Computed values

Crystal	Space group	System	experiment	Functional	Remark	Volume [Å³ per atom]
CdO	Fm-3m	at 8 GPa	CdO (Fm-3m) at ambient pressure: volume 12.95 Å³/atom (diffraction)	GGA-PBEsol	-	12.4
Cd3Ni4Si3	Pm, #6	(100) plane strained biaxially by +0.8%	-	GGA-PBEsol	-	14.6
GaSb	I-4m2, #119	0.5 GPa	-	MACE-MPA-0 (machine-learned potential)	-	23.7
GaB2PAs2	P3m1	-	-	r²SCAN	-	15.8
rock salt LaS	-	6 GPa	LaS (Fm-3m) at ambient pressure: volume 24.24 Å³/atom (diffraction)	PET-OMat-S (machine-learned potential)	-	23.7
ordered AgCl0.5Br0.5	R-3m, #166	(0001) plane strained biaxially by -3%	-	PET-OMat-S (machine-learned potential)	-	23.0
PtZrSi	Pnma, #62	-	volume 16.17 Å³/atom (295 K, diffraction)	PET-OMAD-S (machine-learned potential)	-	16.0
Al2FeNb3C	Fd-3m, #227	-	-	GGA-PBE	-	14.1
Fe3Zn4	C2/m	-	-	MACE-MPA-0 (machine-learned potential)	doubtful: it relaxed to a cell whose proportions differ from the given one's by over 8%	12.9
Li7Mn4CoO12	C2	+2% biaxial strain in the (001) plane	-	PET-OMat-S (machine-learned potential)	not the ground state	9.1
SnSSe	P-3m1, #164	(0001) plane strained biaxially by -1.6%	-	vdW-DF-cx	-	24.4
RuNbC	P-62m, #189	-	-	PET-MAD-S 1.6 (machine-learned potential)	-	11.8
AlB3N4	R3m, #160	-	-	GFN1-xTB (tight binding)	-	7.2
Pt2Ni2GeSi3	Pm, #6	-	-	MACE-MPA-0 (machine-learned potential)	-	14.2
Pb3Cd2Se2Te3	Cm, #8	-	-	GGA-PBE	-	38.9
ordered ZnSe0.5Te0.5	P3m1, #156	-	-	PET-OMat-S (machine-learned potential)	-	26.6